How well do first-principles methods describe C10H8BrN3O2 (P-1)?

Volume
- calculated, r2SCAN+rVV10: 10.25 Å³/atom
- lab: 10.80 Å³/atom (100 K, diffraction)